With HSE12s, we obtain for ScAg2F5 (space group Immm, #71) (at a pressure of 3 GPa) a calculated band gap of 3.85 eV.

With PBEsol+SOC, we obtain for AlAg2Ca2 (space group Immm, #71) a calculated band gap of 0.00 eV.

Calculations on La6MoSe12 (space group R-3) with HSE06 yield a calculated band gap of 0.54 eV.

With HSE06, we obtain for PbCs2Br4 (space group C2/m, #12) ((010)-plane biaxial strain: -1%) a calculated band gap of 3.65 eV.

Calculations on ruthenium diboride (RuB2) (space group Pmmn, #59) with HSE12 yield a calculated band gap of 0.00 eV. In the lab, RuB2 (Pmmn) shows a band gap of 0 eV (a metal, no gap).

Calculations on Al2CTe (space group P-4m2, #115) with PBEsol yield a calculated band gap of 0.00 eV.

Calculations on HgZn2AgMg2 (space group C2/m, #12) ((001)-plane biaxial strain: +2.25%) with BEEF-vdW yield a calculated band gap of 0.00 eV.

With HSEsol, we obtain for TiCu4 (space group I4/m) a calculated band gap of 0.00 eV.

With DD-RSH-CAM+SOC, we obtain for InSbF6 (space group C2/m, #12) ([100], [010] shear strain component = +2.25%) (remark: doubtful: the cells may differ in a second way, such as a distortion that only some of them made, so their differences needn't come from the stated change) a calculated band gap of 6.55 eV.

With v2-sregTM, we obtain for InPb3O (space group Pm-3m, #221) a calculated band gap of 0.00 eV.

Calculations on In3Ga3N2P2As2 (space group P1) with r²SCAN+SOC yield a calculated band gap of 0.00 eV.

With CAM-B3LYP, we obtain for K2Li2TeSe (space group Pmc21) a calculated band gap of 6.07 eV.

With PBEsol+SOC, we obtain for CrAuO2 (space group R-3m, #166) (remark: not the ground state) a calculated band gap of 0.56 eV.

Calculations on AgLaCaS3 (space group P21/m, #11) with LDA yield a calculated band gap of 1.14 eV.

With PBEsol, we obtain for MnNiPdO6 (space group P312) a calculated band gap of 0.51 eV.

With r²SCAN+SOC, we obtain for Zn2AuCaSi (space group I4mm, #107) (uniaxial strain ∥ [100]: -3.6%) a calculated band gap of 0.00 eV.

With vdW-DF-cx, we obtain for Sn2CuNiCo (space group P3m1, #156) ((11-20)-plane biaxial strain: +2%) a calculated band gap of 0.00 eV.

Calculations on Al2At3 (space group I41/amd, #141) (constrained to the Tl2At3 lattice) with HSE06 yield a calculated band gap of 0.00 eV.

Calculations on Sn4Ge3Pb2Si (space group R3m, #160) with HSE06 yield a calculated band gap of 0.00 eV.

With HSE06, we obtain for PtTa (space group Pmma, #51) (ε = +2% along [001], all other strain components zero) a calculated band gap of 0.00 eV. Measurements on unstrained PtTa (phase not stated) find a band gap of 0 eV (a metal, no gap).

Calculations on MoMgZn2 (space group P4/mmm) (on the lattice of MoAgZn2) with LDA yield a calculated band gap of 0.00 eV.

Calculations on Hg4MgSe2Te3 (space group I-4m2, #119) with r2SCAN (remark: doubtful: the gap is so narrow that the bands may be crossed or inverted) yield a calculated band gap of 0.02 eV.

With r²SCAN-L, we obtain for AlY2Si2 (space group C2/m, #12) a calculated band gap of 0.00 eV.

With r²SCAN-L, we obtain for TaHf3CN3 (space group Pmm2, #25) a calculated band gap of 0.00 eV.